DFT results

With PBE0@PBE, we obtain for Al$_4$P$_2$AsSb (Cm, #8) (-3% uniaxial strain along [010]) a theoretical smallest direct gap of 1.878 eV.
Calculations on BaCl$_2$ (P-3m1, #164) with HSE06 yield a theoretical smallest direct gap of 6.265 eV.
With PBEsol, we obtain for SnTiPb$_2$O$_6$ (Pmm2, #25) (+1.5% biaxial strain in the (001) plane) a theoretical smallest direct gap of 2.083 eV.
With PBE, we obtain for artroeite (H$_2$PbAlO$_2$F$_3$) (-2.4% biaxial strain in the (001) plane) a theoretical smallest direct gap of 4.647 eV.
Calculations on zinc blende Si$_{0.5}$Ge$_{0.5}$ (-1% biaxial strain in the (001) plane) with PBE0 yield a theoretical smallest direct gap of 3.525 eV.
With r2SCAN+D3(BJ), we obtain for ZrCl$_4$ (P2/c, #13) (at 1.5 GPa) a theoretical smallest direct gap of 3.800 eV.
With HSE06@PBE, we obtain for Al$_2$Ga$_3$InN$_6$ (P3m1, #156) a theoretical smallest direct gap of 2.191 eV.
With PBE+D3, we obtain for an ultrathin sheet of Bi$_4$Sb$_2$Te$_9$ a theoretical smallest direct gap of 1.120 eV.
In experiments on SnPbO3 (Fd-3m), the band gap is 2.8 eV (powder, UV-vis diffuse reflectance). Calculations on cubic perovskite SnPbO$_3$ with HSEsol yield a theoretical smallest direct gap of 4.067 eV.
Calculations on K$_2$As$_2$SnS$_6$ (P-3, #147) with r2SCAN yield a theoretical smallest direct gap of 1.959 eV.
With LDA, we obtain for Ge$_2$ZrHfO$_6$ (P4/mmm, #123) a theoretical smallest direct gap of 1.487 eV.
With r2SCAN, we obtain for an ultrathin sheet of WS$_2$ a theoretical smallest direct gap of 1.923 eV.
Calculations on In2TeS (Fmmm) (+1% biaxial strain in the (100) plane) with PBE (remark: doubtful: the gap is so narrow that the bands may be crossed or inverted) yield a theoretical smallest direct gap of 0.106 eV.
With PBE, we obtain for AlB$_3$P$_4$ (P-43m, #215) (+0.5% uniaxial strain along [111]) a theoretical smallest direct gap of 0.889 eV.
With HSE06@PBE, we obtain for ordered InSe$_{0.5}$S$_{0.5}$ (P-6m2, #187) (+0.8% biaxial strain in the (0001) plane) a theoretical smallest direct gap of 1.047 eV.
Calculations on K6NbPSe8 (R3) (on the lattice of K6NbSbSe8) with r2SCAN yield a theoretical smallest direct gap of 2.239 eV.
With r2SCAN, we obtain for ScBN2 (Cm) a theoretical smallest direct gap of 0.603 eV.
With PBE0, we obtain for Sc$_2$YN$_3$ (C2/m, #12) (+1% biaxial strain in the (001) plane) a theoretical smallest direct gap of 2.407 eV.
With HSE06@PBE, we obtain for ordered MoS$_{1.5}$Se$_{0.5}$ (P3m1, #156) a theoretical smallest direct gap of 1.879 eV.
With HSE06@PBE, we obtain for orthorhombic ZnSiN2 (Pna21) (-0.75% uniaxial strain along [100]) a theoretical smallest direct gap of 5.182 eV.
With r2SCAN, we obtain for ordered ZnS$_{0.5}$Se$_{0.5}$ (P3m1, #156) a theoretical smallest direct gap of 1.936 eV.
In experiments on unstrained BiOCl (P4/nmm), the smallest direct gap is 3.5 eV (298 K, optical absorption). Calculations on bismoclite (BiOCl) (+4.5% uniaxial strain along [110]) with GW (G₀W₀@PBE) yield a theoretical smallest direct gap of 3.285 eV.
With HSE06@PBE, we obtain for AgLiCl2 (R-3m) (+1% uniaxial strain along [0001], other dimensions held) a theoretical smallest direct gap of 4.544 eV.
With r2SCAN, we obtain for Al$_2$YScO$_6$ (I-42m, #121) a theoretical smallest direct gap of 3.475 eV.